Computed values

Within r2SCAN+D3(BJ), C18H12N4 (P-1) (at 2 GPa) is found to have an average electron effective mass of 0.74 mₑ.
dicalcium cuprate (Ca$_{2}$CuO$_{3}$) (Immm) (P = 10 GPa) was studied in PBEsol+U, where its calculated bandgap energy equals 0.00 eV. When Ca2CuO3 (Immm) at ambient pressure is measured, the band gap is 1.7 eV (electron spectroscopy).
Cu1 Ru1 W1 (I4mm) was studied in AM05, where its average DOS within approximately ±0.2 eV of the Fermi level equals 0.894 states/eV per atom and its ⟨v$_{F}$⟩ equals 2.226 10⁵ m/s.
Hf2 S4 Se6 Sn3 (P3m1) (+0.75% (0001) biaxial strain) was studied in rev-vdW-DF2, where its hole conductivity effective mass (directional harmonic mean) equals 0.285 mₑ, its E$_{strain}$ equals 1.078 meV/atom and its average of the two in-plane principal stresses (tension taken as positive) equals 0.981 GPa.
Co4 Fe3 Si1 (P4/mmm) was studied in PET-OMat-S (machine-learned potential), where its shear modulus (VRH average) equals 79.97 GPa, its VRH Young's modulus equals 205.2 GPa, its elastic stiffness constant C$_{11}$ equals 295.9 GPa, its elastic stiffness constant C$_{12}$ equals 35.14 GPa, its elastic stiffness constant C$_{13}$ equals 137.3 GPa and its elastic stiffness constant C$_{33}$ equals 210.7 GPa.
Within LDA, Cd7 S6 Se2 Zn1 (P3m1) (remark: doubtful: it includes the strain energy of another functional's geometry) is found to have a heat of formation of -0.64 eV atom⁻¹.
Within SevenNet-l3i5 (machine-learned potential), Ir1 Ru1 (P$\bar{3}$m1) is found to have a volume per atom of 14.2 Å³ per atom.
Within HSE06, Ba3 Po4 Sr1 (Pm$\bar{3}$m) is found to have a calculated E$_{g}$^dir of 2.132 eV, a shear modulus (VRH average) of 16.53 GPa, a VRH Young's modulus of 41.29 GPa, an elastic stiffness constant C$_{11}$ of 65.92 GPa, an elastic stiffness constant C$_{12}$ of 8.18 GPa and an elastic stiffness constant C$_{44}$ of 11.17 GPa.
monoclinic benzene (C$_{6}$H$_{6}$) (P = 0.5 GPa) was studied in mBEEF, where its average electron effective mass equals 1.52 mₑ.
Within r2SCAN, Fe1 O6 Ti2 Zn1 (R3) is found to have a volume per atom of 10.4 Å³ per atom.
Within PBEsol, Ag2 Mg1 Mn1 O4 (P2/m) is found to have a lowest Γ-point phonon frequency excluding acoustic modes (imaginary reported as negative) of 84.25 cm^-1.
Cd1 Mg3 O6 Sn1 (R3m) was studied in PET-OMat-S (machine-learned potential), where its elastic stiffness constant C$_{44}$ equals 21.63 GPa, its ν (Hill average) equals 0.380, its aggregate compressional wave velocity V$_{P}$ equals 5.620 km/s, its polycrystalline transverse sound velocity equals 2.475 km/s and its Debye temperature from elastic constants equals 346.7 K.